{"compound": "RbK5Cl6", "space_group": "C2/m", "method": "PBE0", "theoretical smallest valence-to-conduction band gap at the same k-point [eV]": 7.222}
{"compound": "SnWO5", "space_group": "I4mm", "method": "HSE06@PBE", "theoretical smallest valence-to-conduction band gap at the same k-point [eV]": 4.252}
{"compound": "CaAl2ZrO6", "space_group": "R32", "method": "HSE06@PBE", "theoretical smallest valence-to-conduction band gap at the same k-point [eV]": 5.690}
{"compound": "cubic ZrO2", "system": "under 3 GPa", "method": "DFT-HSE06", "theoretical smallest valence-to-conduction band gap at the same k-point [eV]": 5.418, "lab value": "ZrO2 (monoclinic, P21/c) at ambient pressure: smallest direct gap 5.3 eV (electron energy loss spectroscopy)"}
{"compound": "K2CdSe2O6", "space_group": "R-3m", "method": "PBE0@PBE", "theoretical smallest valence-to-conduction band gap at the same k-point [eV]": 6.424}
{"compound": "ZrPtS2Se2", "system": "2D slab, strained -0.75% along both in-plane axes", "method": "HSE06@PBE", "theoretical smallest valence-to-conduction band gap at the same k-point [eV]": 1.768}
{"compound": "ordered SnZr0.5Ti0.5O3", "space_group": "P4/mmm", "method": "DFT-r2SCAN", "theoretical smallest valence-to-conduction band gap at the same k-point [eV]": 1.407}
{"compound": "ScGaP2O8", "space_group": "P-4", "system": "+2% (001) biaxial strain", "method": "DFT-r2SCAN", "theoretical smallest valence-to-conduction band gap at the same k-point [eV]": 5.684}
{"compound": "Ga2S3", "space_group": "Cc", "system": "on the lattice of Ga2Se3", "method": "PW91", "theoretical smallest valence-to-conduction band gap at the same k-point [eV]": 1.443, "lab value": "unstrained Ga2S3 (α, monoclinic, Cc): optical gap 3.44 eV"}
{"compound": "ordered Ge0.375Si0.625", "space_group": "Cmm2", "system": "uniaxially strained by -1.6% along [010]", "method": "PBE0@PBE", "theoretical smallest valence-to-conduction band gap at the same k-point [eV]": 1.364}
{"compound": "PbGeO3", "space_group": "Cm", "method": "DFT-PBE", "theoretical smallest valence-to-conduction band gap at the same k-point [eV]": 1.068}
{"compound": "NaSr2LaTi4O12", "space_group": "P-42m", "system": "-0.8% biaxial strain in the (001) plane", "method": "r²SCAN+D3(BJ)", "theoretical smallest valence-to-conduction band gap at the same k-point [eV]": 2.329}